1. cesium hexafluorozirconate [P-3m1]: PBEsol V/N 19.3 A^3/atom; vs measured: volume 19.81 Å³/atom (diffraction)
2. Ti2S2SeTe [P3m1]: optB88-vdW V/N 22.6 A^3/atom
3. Ga6AsP3Sb2 [P1]: PET-MAD-S 1.6+D3(BJ) (machine-learned potential) V/N 22.9 A^3/atom
4. PbZn4S3Se2 [C2/m]: PBEsol V/N 19.1 A^3/atom
5. α-iron disilicide, +2% uniaxial strain along [001]: rVV10 V/N 12.8 A^3/atom; vs measured: unstrained FeSi2 (P4/mmm): volume 12.47 Å³/atom (diffraction)
6. SnTeS4 [P2/m]: r2SCAN+rVV10+SOC V/N 24.0 A^3/atom
7. MoSi5Sn6 [P3m1]: r2SCAN+D3(BJ) V/N 27.5 A^3/atom
8. MgAlGaO4 [Cmc21]: MACE-MPA-0+D3(BJ) (machine-learned potential) V/N 9.0 A^3/atom
9. Cr4Pd [Fmmm]: PET-OMat-S (machine-learned potential) V/N 12.4 A^3/atom
10. ordered Sr0.5Ca0.5Sb2 [P-1], -1% biaxial strain in the (001) plane: HSE06 V/N 30.4 A^3/atom
11. Y3LuB4 [Cm], -0.8% biaxial strain in the (001) plane: MACE-MPA-0 (machine-learned potential) V/N 18.1 A^3/atom
12. B8 barium oxide: B1WC V/N 19.7 A^3/atom
13. GaAlN2 [R3m], +1% uniaxial strain along [11-20]: PBEsol V/N 11.0 A^3/atom
14. Fe2CuAl3 [P4/mmm], -1.5% uniaxial strain along [110]: r2SCAN V/N 11.8 A^3/atom
15. Sc4Zr2ZnGaC2 [I4/mmm]: r2SCAN-L V/N 17.9 A^3/atom
16. Mg3Ga [Pm-3m]: PET-OMAD-S (machine-learned potential) V/N 20.0 A^3/atom
17. NbVSe5 [Pnma]: r2SCAN V/N 32.8 A^3/atom
18. Co3Al [I4/mmm]: SOGGA V/N 10.9 A^3/atom
19. CaCd2ZnSe4 [R3m]: r2SCAN+D3(BJ) V/N 28.2 A^3/atom
20. ordered Hf0.5Ti0.5Mo [P4/mmm]: TPSS V/N 16.8 A^3/atom
21. RhAl7 [P4/mmm]: r2SCAN-L V/N 15.0 A^3/atom
22. BeMgZn2S4 [P-42m], -1.5% biaxial strain in the (100) plane: PET-OMat-S (machine-learned potential) V/N 19.0 A^3/atom
23. Ca3Y2LuRh6 [Cmmm]: r2SCAN+D3(BJ)-ATM V/N 19.4 A^3/atom
24. YGa2AlN4 [Pmm2]: MS-PBEl V/N 12.7 A^3/atom